DFT results

[LDA] Mn (Fm-3m): volume per atom = 10.1 Å³/atom [expt.: Mn (I-43m): volume 12.21 Å³/atom (298 K, diffraction)]
[PET-MAD-S 1.6 (machine-learned potential)] MgAgB2 (magnesium silver boride) (P-6m2), external pressure of 6 GPa: volume per atom = 12.0 Å³/atom